DFT results

Zn2TeSe (space group Cm) was studied in HSE, where its volume per atom equals 31 Å3/atom.
Within r²SCAN, Mg2Sr (space group Fd-3m) is found to have a volume per atom of 31 Å3/atom. Measurements on Mg2Sr (P63/mmc) find a volume of 31.40 Å³/atom (diffraction).
Within HSE, monoclinic MgGa4O7 (space group C2/c, monoclinic) is found to have a theoretical smallest direct gap of 4.510 eV.
Within MACE-MPA-0 (machine-learned potential), D019 Ni3Sn (uniaxially strained by -1.2% along [1-100]) (remark: without LO-TO splitting) is found to have a highest phonon wavenumber at q = 0 (without LO–TO splitting) of 246 cm-1.
monoclinic K4H2ClBr (space group P2/m, monoclinic) (+3% biaxial strain parallel to (001)) was studied in HSE, where its theoretical smallest direct gap equals 4.639 eV, its strain-induced change in total energy equals 4.032 meV/atom and its average in-plane normal stress (+ tensile, − compressive) equals 0.715 GPa.
Within GGA-PBEsol, Ta2GaB (space group P63/mmc) is found to have a density of states N(E) averaged over approximately EF ± 0.2 eV of 0.214 states/eV per atom, a G_VRH of 118.3 GPa, an E_Hill of 293.6 GPa, a single-crystal elastic constant C11 of 331.9 GPa, a single-crystal elastic constant C12 of 114.4 GPa and a single-crystal elastic constant C13 of 128.4 GPa.
tetragonal LaFeGe3 (space group I4mm, tetragonal) (-1.5% biaxial strain parallel to (001)) was studied in SevenNet-0 (machine-learned potential), where its volume per atom equals 19 Å3/atom. In experiments on unstrained LaFeGe3 (I4mm), the volume is 19.01 Å³/atom (295 K, diffraction).
Within r²SCAN, tetragonal Ti4V4C3N (space group I4mm, tetragonal) is found to have a softest optical mode frequency at q = 0 (negative if unstable) of 156.4 cm-1.